Formula; Space group; System; Functional; Remark; Result; measured
Ba2Sr2MoRuO8; Amm2, No. 38; -; PBEsol; doubtful: it includes the strain energy of another functional's geometry; energy of mixing from BaSrRuO4 and BaSrMoO4 in the I4mm structure -65.18 meV/atom; -
AlPO4; I-4; neutral Cu interstitial, under -1.5% of biaxial strain in the (001) plane, 48-atom cell, from the pure elements; PBEsol; -; formation energy 4.11 eV; -
W2C; Pbcn; (010) surface, 6.0 Å film; PBEsol; -; work function 4.47 eV; W2C (phase not stated): work function 4.58 eV (Richardson value, A = 190 A/cm2K2, thermionic emission)
HfZrO3Te; -; two-dimensional (2D) nanosheet; HSE06@PBE; doubtful; ionization energy 5.12 eV; -
Ga2Al2P3As; Cm, No. 8; (010) slab, 7.9 Å film; PBE; -; ionization energy 5.47 eV; -
BaPbSn2F8; -; neutral point defect V_{F} (site 4 of 4) in a sheet, 24-atom cell; PBE; doubtful; ionization energy 3.35 eV; -
TiO2; P42/nmc; -; PBEsol; -; "mean electronic relative permittivity 8.084; long-wavelength refractive index (mean over directions) 2.843; birefringence (extraordinary less ordinary index) -0.447"; "TiO2 (anatase, I41/amd): refractive index 2.55 (in air); TiO2 (rutile, P42/mnm): electronic permittivity 7.3 (square of refractive index), size of the birefringence 0.29 (at 589 nm)"
palladium monosilicide; P213, No. 198; point defect Sn_{Si}, 1 in 16; PBE; -; substitution energy 0.30 eV; -
wurtzite indium arsenide; -; -; r2SCAN; doubtful: the gap is so narrow that the bands may be crossed or inverted; calculated smallest direct gap 0.132 eV; InAs (wurtzite, P63mc): band gap 0.44 eV (nanostructure, 300 K, polarized photocurrent spectroscopy)
MnZnBr4; P2/m, No. 10; -; LDA; -; net magnetic moment 0.83 μB/atom; -
BiSbSTe2; C2/m, No. 12; two-dimensional (2D) nanosheet, 1 layer; PBE+D3; -; electron affinity 3.67 eV; -
Ti3MoN2; Imm2, No. 44; (100) slab, 4.1 Å film; r2SCAN; -; density of states within about 0.2 eV of the Fermi level 0.794 states/eV per atom; -
HfIr3; -; (111) surface slab, about 9 Å thick, with Ta for the outermost Hf; PBEsol; -; density of states within about 0.2 eV of the Fermi level 1.040 states/eV per atom; -
C40 VSi2; P6222; (0001) surface, 10.5 Å film; r2SCAN; doubtful; work function 4.07 eV; VSi2 (P6222): work function 3.2 eV (298 K)
TiPtSi2; Pmn21; (100) surface, 7.1 Å film; LDA; -; work function 4.07 eV; -
In; Fm-3m; -; PBE; -; volume 27.5 Å³/atom; In (I4/mmm): volume 26.14 Å³/atom (diffraction)
In3SbS4; I-43m, No. 217; -; AM05; -; formation energy -0.07 eV/atom; -
R8 germanium; -; (11-20) slab, 12.5 Å film, hydrogen-capped; LDA; -; electron affinity 3.79 eV; -
TiNbRu2; P4/mmm, No. 123; (110) slab, 4.4 Å film; PBE; -; surface energy 2.14 J/m2; -
indium antimonide; -; (100) surface slab, about 12 Å thick; RPBE; -; work function 4.02 eV; -
AlSb; F-43m; -; PBEsol; -; bulk modulus 54 GPa; bulk modulus 58 GPa (zincblende)
Pb3ZrTi2O9; Pm, No. 6; -; PBEsol; -; "lattice constant a 5.784 Å; lattice constant b 3.968 Å; lattice constant c 8.936 Å"; -
FeB-type titanium monosilicide; Pnma, No. 62; point defect Ge_{Si}, 25% Ge; PBEsol; -; density of states within about 0.4 eV of the Fermi level 0.406 states/eV per atom; -
SnGePI; Pmn21, No. 31; two-dimensional (2D) nanosheet, 1 layer; rev-vdW-DF2; -; ionization energy 5.41 eV; -